Formula	Space group	System	Functional	Result	experiment
nitratine (sodium nitrate)	-	-	DFT-LDA	elastic constant C33 41.77 GPa; elastic constant C44 19.50 GPa	C33 37.4 GPa (soda niter, single crystal, 298 K), C44 12 GPa (by ultrasonic pulse echo, on a single crystal)
rorisite (CaFCl)	P4/nmm	-	AM05	elastic constant C33 69.53 GPa; elastic constant C44 32.35 GPa; Poisson's ratio (Hill average) 0.282; longitudinal speed of sound in a polycrystal 5.504 km/s; transverse speed of sound in a polycrystal 3.033 km/s; elastic Debye temperature 390.7 K	-
tin germanide (SnGe)	R-3m	-	rev-vdW-DF2	elastic constant C33 78.30 GPa; elastic constant C44 20.77 GPa	-
indium aluminum phosphide (InAlP2)	P-4m2	on the lattice of GaAlP2	rVV10	elastic constant C33 137.9 GPa; elastic constant C44 48.12 GPa	-
AuAlO2	R-3m	-	DFT (PBE)	elastic constant C33 447.4 GPa; elastic constant C44 35.70 GPa; Poisson's ratio (Hill average) 0.316; longitudinal speed of sound in a polycrystal 5.390 km/s; transverse speed of sound in a polycrystal 2.794 km/s; elastic Debye temperature 412.8 K	-
RbAsF6 (rubidium hexafluoroarsenate)	R-3	on the lattice of KAsF6	DFT (PBE)	elastic constant C33 52.24 GPa; elastic constant C44 5.28 GPa; Poisson's ratio (Hill average) 0.302; longitudinal speed of sound in a polycrystal 2.889 km/s; transverse speed of sound in a polycrystal 1.538 km/s; elastic Debye temperature 205.2 K	-
scandium aluminum nitride (Sc3AlN4)	P3m1	on the lattice of In3AlN4	DFT (PBE)	elastic constant C33 163.3 GPa; elastic constant C44 54.27 GPa; Poisson's ratio (Hill average) 0.274; longitudinal speed of sound in a polycrystal 7.707 km/s; transverse speed of sound in a polycrystal 4.303 km/s; elastic Debye temperature 582.5 K	-
NbWS2Se2	P3m1	-	GFN1-xTB (tight binding)	elastic constant C33 108.7 GPa; elastic constant C44 4.61 GPa	-
Pb2SSe	R-3m	-	DFT (PBEsol)	elastic constant C33 81.17 GPa; elastic constant C44 49.23 GPa; Poisson's ratio (Hill average) 0.266; longitudinal speed of sound in a polycrystal 3.495 km/s; transverse speed of sound in a polycrystal 1.973 km/s; elastic Debye temperature 217.7 K	-
ZrTi2N2O	I4mm	-	DFT (PBEsol)	elastic constant C33 522.8 GPa; elastic constant C44 95.23 GPa; Poisson's ratio (Hill average) 0.271; longitudinal speed of sound in a polycrystal 8.409 km/s; transverse speed of sound in a polycrystal 4.713 km/s; elastic Debye temperature 717.4 K	-
SrS2 (strontium disulfide)	I4/mcm	-	WC	elastic constant C33 96.37 GPa; elastic constant C44 29.99 GPa; Poisson's ratio (Hill average) 0.264; longitudinal speed of sound in a polycrystal 5.199 km/s; transverse speed of sound in a polycrystal 2.943 km/s; elastic Debye temperature 341.1 K	-
beta-copper(I) bromide	-	-	DFT (PBE)	elastic constant C33 70.17 GPa; elastic constant C44 9.97 GPa; Poisson's ratio (Hill average) 0.374; longitudinal speed of sound in a polycrystal 3.389 km/s; transverse speed of sound in a polycrystal 1.521 km/s; elastic Debye temperature 178.4 K	CuBr (F-43m): longitudinal speed of sound 3.33 km/s (single crystal, low temperature, resonant Brillouin scattering), Debye temperature 163 K (from elastic constants, from the elastic constants measured by Hanson et al.)
brucite-type H2CdO2	-	-	PBE+D3(BJ)	elastic constant C33 56.91 GPa; elastic constant C44 18.21 GPa	-
SrPbSn2O6	P4/mmm	-	DFT (PBEsol)	elastic constant C33 301.9 GPa; elastic constant C44 81.46 GPa; Poisson's ratio (Hill average) 0.263; longitudinal speed of sound in a polycrystal 6.018 km/s; transverse speed of sound in a polycrystal 3.414 km/s; elastic Debye temperature 475.3 K	-
anatase hafnium oxide	-	-	rVV10	elastic constant C33 218.2 GPa; elastic constant C44 27.95 GPa; Poisson's ratio (Hill average) 0.379; longitudinal speed of sound in a polycrystal 5.517 km/s; transverse speed of sound in a polycrystal 2.435 km/s; elastic Debye temperature 336.9 K	HfO2 (P21/c): Debye temperature 484 K (polycrystal, from elastic constants, from sonic-resonance elastic moduli); HfO2 (phase not stated): Poisson's ratio 0.2
BaNbO2S	P4/mmm	-	DFT (PBE)	elastic constant C33 202.3 GPa; elastic constant C44 41.62 GPa; Poisson's ratio (Hill average) 0.267; longitudinal speed of sound in a polycrystal 6.145 km/s; transverse speed of sound in a polycrystal 3.465 km/s; elastic Debye temperature 442.2 K	-
CuGaC2O6	R-3	-	DFT (PBEsol)	elastic constant C33 120.0 GPa; elastic constant C44 9.07 GPa	-
InGaP2	P3m1	-	DFT (PBE)	elastic constant C33 147.0 GPa; elastic constant C44 31.49 GPa; Poisson's ratio (Hill average) 0.252; Vickers hardness (empirical estimate) 5.708 GPa; longitudinal speed of sound in a polycrystal 5.124 km/s; transverse speed of sound in a polycrystal 2.952 km/s	-
anti-K2NiF4-type Ca4Bi2O	-	-	DFT-LDA	elastic constant C33 95.74 GPa; elastic constant C44 28.28 GPa; Poisson's ratio (Hill average) 0.224; longitudinal speed of sound in a polycrystal 4.208 km/s; transverse speed of sound in a polycrystal 2.510 km/s; elastic Debye temperature 283.4 K	-
In3P2As	I-4m2	-	DFT-LDA	elastic constant C33 96.29 GPa; elastic constant C44 43.10 GPa; Poisson's ratio (Hill average) 0.296; Vickers hardness (empirical estimate) 4.899 GPa; longitudinal speed of sound in a polycrystal 4.620 km/s; transverse speed of sound in a polycrystal 2.488 km/s	-
niobium tungsten molybdenum sulfide (NbW2MoS8)	P3m1	-	GFN1-xTB (tight binding)	elastic constant C33 88.73 GPa; elastic constant C44 2.79 GPa; Poisson's ratio (Hill average) 0.333	-
hafnium zirconium sulfide (HfZrS4)	I-4m2	-	DFT (PBEsol)	elastic constant C33 46.56 GPa; elastic constant C44 11.15 GPa	-
Cd2BeS2Se	P3m1	-	DFT (PBE)	elastic constant C33 125.7 GPa; elastic constant C44 15.77 GPa; hole mass (harmonic mean over directions) 0.327 m_e	-
Ga2SeS	P-6m2	-	PBE+D3(BJ)	elastic constant C33 37.93 GPa; elastic constant C44 9.18 GPa; Poisson's ratio (Hill average) 0.246	-